Simulation summary

When LaMg<sub>2</sub>B (P6<sub>2</sub>22, No. 180) is calculated with PBE, the energy of formation is 0.23 eV/atom. When NiCuIn (P3m1) is calculated with WC (remark: doubtful: it includes the strain energy of another functional's geometry), the energy of formation is 0.17 eV/atom. When ordered Si<sub>0.75</sub>Ge<sub>0.25</sub>O<sub>2</sub> (P4/mmm, No. 123) is calculated with vdW-DF-C09 (remark: doubtful: it includes the strain energy of another functional's geometry), the energy of formation is -1.69 eV/atom. We ran PBEsol on BaSrNI (R3m, No. 160) and found that its energy of formation is -1.21 eV/atom. We ran RPBE on Cs<sub>2</sub>BaHfS<sub>4</sub> (P-3m1, No. 164) and found that its energy of formation is -1.45 eV/atom. We ran r2SCAN on ordered Si<sub>0.5</sub>Ge<sub>0.25</sub>Sn<sub>0.25</sub> (P-6m2, No. 187) and found that its energy of formation is 0.13 eV/atom. When beta-Si3N4 (P63/m) is calculated with TPSS (remark: doubtful: it includes the strain energy of another functional's geometry), the energy of formation is -1.17 eV/atom. In the lab, it shows a formation enthalpy of -828 kJ/mol (powder, 298.15 K, fluorine combustion calorimetry). We ran PBEsol on TaW (Cmmm, No. 65) and found that its energy of formation is -0.06 eV/atom. We ran WC on ordered In<sub>0.5</sub>Al<sub>0.5</sub>Sb (P-4m2, No. 115) and found that its energy of formation is -0.10 eV/atom. We ran r2SCAN on ordered TiSe<sub>0.5</sub>Te<sub>1.5</sub> (P2<sub>1</sub>/m, No. 11) (remark: doubtful: it includes the strain energy of another functional's geometry) and found that its energy of formation is -0.94 eV/atom. When V<sub>2</sub>WRe (Fm-3m, No. 225) is calculated with PET-OMat-S (machine-learned potential), the energy of formation is -0.24 eV/atom. We ran LDA on ordered AlAs<sub>0.5</sub>P<sub>0.5</sub> (P3m1, No. 156) (P3m1 ordering, 33% unlike pairs) and found that its energy of formation is -0.53 eV/atom. We ran MACE-MPA-0 (machine-learned potential) on WAl2B2 (Imm2) and found that its energy of formation is 0.05 eV/atom. We ran PET-OMat-S (machine-learned potential) on In<sub>2</sub>Ga<sub>5</sub>As<sub>2</sub>Sb<sub>5</sub> (Cm, No. 8) and found that its energy of formation is -0.15 eV/atom. We ran PBE on Hf<sub>2</sub>SeSH<sub>4</sub> (P4/mmm, No. 123) and found that its energy of formation is -0.32 eV/atom. We ran vdW-DF-cx on HfMoN<sub>2</sub> (P-6m2, No. 187) and found that its energy of formation is -1.25 eV/atom. When HfZr<sub>2</sub>GeO<sub>8</sub> (Pmm2, No. 25) is calculated with PBE (remark: doubtful: it includes the strain energy of another functional's geometry), the energy of formation is -2.83 eV/atom. We ran LDA on Sc<sub>3</sub>B<sub>5</sub>N<sub>8</sub> (Pmm2, No. 25) (remark: doubtful: it includes the strain energy of another functional's geometry) and found that its energy of formation is -1.06 eV/atom. When LaMnAs (Amm2) is calculated with PBE, the energy of formation is -0.66 eV/atom. We ran PBEsol on Hf<sub>3</sub>ZrTi<sub>4</sub>Si<sub>8</sub> (Pm, No. 6) and found that its energy of formation is -0.88 eV/atom. When B<sub>6</sub>N<sub>5</sub>P (Cm, No. 8) is calculated with LDA (remark: doubtful: it includes the strain energy of another functional's geometry), the energy of formation is -1.09 eV/atom. We ran PBEsol on NiSb (Fm-3m) and found that its energy of formation is -0.03 eV/atom. When NiSb (γ, P63/mmc) is measured, the formation enthalpy is -66.2 kJ/mol. We ran PBEsol on LiIn<sub>3</sub>Ga<sub>3</sub>Bi (P4mm, No. 99) and found that its energy of formation is -0.04 eV/atom. When ordered Ga<sub>0.5</sub>Al<sub>0.5</sub>N (Ima2, No. 46) is calculated with PET-OMAD-S (machine-learned potential), the energy of formation is -1.04 eV/atom. We ran PET-OMat-S (machine-learned potential) on WReS<sub>4</sub> (P-6m2, No. 187) (remark: doubtful: it includes the strain energy of another functional's geometry) and found that its energy of formation is -0.54 eV/atom. We ran PBE on ErNi6Ge4 (No. 187) and found that its energy of formation is -0.48 eV/atom. When AgInCl4 (No. 166) is calculated with PBE+D3(BJ), the energy of formation is -0.79 eV/atom. We ran r2SCAN on AlB<sub>3</sub>N<sub>4</sub> (Imm2, No. 44) (remark: doubtful: it includes the strain energy of another functional's geometry) and found that its energy of formation is -0.94 eV/atom. When In<sub>4</sub>AlGaAs<sub>6</sub> (C222, No. 21) is calculated with PBE, the energy of formation is -0.29 eV/atom. When Hf<sub>2</sub>W<sub>5</sub>N<sub>7</sub> (C2/m, No. 12) is calculated with r2SCAN+SOC (remark: doubtful: it includes the strain energy of another functional's geometry), the energy of formation is -0.50 eV/atom. When Hf<sub>2</sub>SnSiO<sub>8</sub> (Immm, No. 71) is calculated with PBEsol (remark: doubtful: it includes the strain energy of another functional's geometry), the energy of formation is -2.81 eV/atom. When VSSe (P3m1, No. 156) is calculated with r2SCAN+rVV10 (remark: doubtful: it includes the strain energy of another functional's geometry), the energy of formation is -0.94 eV/atom.